wurtzite CdS by HSE06@PBE → theoretical Eg^dir 2.125 eV; vs experiment: band gap = 2.4 eV (greenockite)
In2AlP3 (Imm2) by revTPSS → theoretical Eg^dir 1.519 eV
fluorite CdF2 (Fm-3m) by GW (G0W0@PBE) → theoretical Eg^dir 6.154 eV; vs experiment: smallest direct gap = 8.7 eV
6H-SiC (P6_3mc), uniaxial strain ε = +0.8% along [0001] by PBE0@PBE → theoretical Eg^dir 4.785 eV; vs experiment: unstrained SiC (3C, F-43m): smallest direct gap = 6.0 eV (298 K)
2H-AlN, (0001)-plane biaxial strain: +2% by GW (G0W0@PBEsol) → theoretical Eg^dir 5.373 eV; vs experiment: unstrained AlN (2H, P63mc): band gap = 6.2 eV (direct)
BaS (Fm-3m), fixed PbS cell by PBEsol → theoretical Eg^dir 1.396 eV; vs experiment: unstrained BaS (NaCl type, Fm-3m): smallest direct gap = 3.94 eV (single crystal, 2 K, direct gap at X point)
niningerite (MgS), uniaxial strain ε = +1% along [001] by GW (G0W0@PBE) → theoretical Eg^dir 5.155 eV
zinc-blende BP (F-43m), uniaxial strain ε = -0.75% along [111] by r2SCAN → theoretical Eg^dir 3.562 eV; vs experiment: BP (F-43m): smallest direct gap = 4.25 eV (film, photo- and electroreflectance)
wurtzite ZnS (P63mc) by AM05 → theoretical Eg^dir 2.248 eV; vs experiment: band gap = 3.91 eV (2H, 2 K, gap at Gamma)
B4 ZnO, (0001)-plane biaxial strain: +1% by GW (G0W0@PBE) → theoretical Eg^dir 1.898 eV; vs experiment: unstrained ZnO (P63mc): band gap = 3.35 eV (300 K)
Ca2ZnAs2 (I4/mmm) by r2SCAN → theoretical Eg^dir 1.205 eV
ordered AlP0.5Sb0.5 (P-4m2) by PBEsol → theoretical Eg^dir 0.521 eV